Simulation summary

AM05 gives NaCdP (space group F-43m) a calculated band gap E_g of 0.17 eV.

GGA-PBEsol gives MgGeO3 ilmenite a calculated band gap E_g of 3.92 eV. Measurements on MgGeO3 (Pbca) find an optical gap of 5.68 eV (polycrystal, 295 K, diffuse reflectance).

HSE gives Sc8Si3C3 (space group No. 5) a calculated band gap E_g of 0.00 eV.

vdW-DF3-opt1 gives HfTa2 (space group No. 187) a calculated band gap E_g of 0.00 eV.

r²SCAN gives GaAl4P5 (space group No. 44) a calculated band gap E_g of 1.91 eV.

TM predicts that Zr2GaN (space group No. 12) has a calculated band gap E_g of 0.00 eV.

B3PW91 predicts that GaSi3C3N (space group No. 6) has a calculated band gap E_g of 4.07 eV.

GW (G0W0@r2SCAN) gives MgCdHg2Se4 (space group I-42m) (-0.8% uniaxial strain along [100]) a calculated band gap E_g of 1.08 eV.

HSE gives β1-Cu3Al (+2% strain along the [001] axis, no transverse cell relaxation) a calculated band gap E_g of 0.00 eV.

vdW-DF-cx gives K2LuInO4 (space group No. 10) a calculated band gap E_g of 2.42 eV.

PBEsol+D3 predicts that AlN (space group P42/mnm) has a calculated band gap E_g of 3.80 eV. In experiments on AlN (wurtzite, P63mc), the band gap is 6.0 eV (300 K).

HISS gives Mg5S4Te (space group No. 119) a calculated band gap E_g of 2.89 eV.

HSE gives Ca3Zn (space group No. 221) a calculated band gap E_g of 0.00 eV.

HSE predicts that Al2BAs3 (space group No. 119) has a calculated band gap E_g of 1.56 eV.

r²SCAN gives BaAu3Ge (space group No. 107) a calculated band gap E_g of 0.00 eV.

LDA gives cubic perovskite CsCaBr3 (+1% strain along the [001] axis, no transverse cell relaxation) a calculated band gap E_g of 4.10 eV.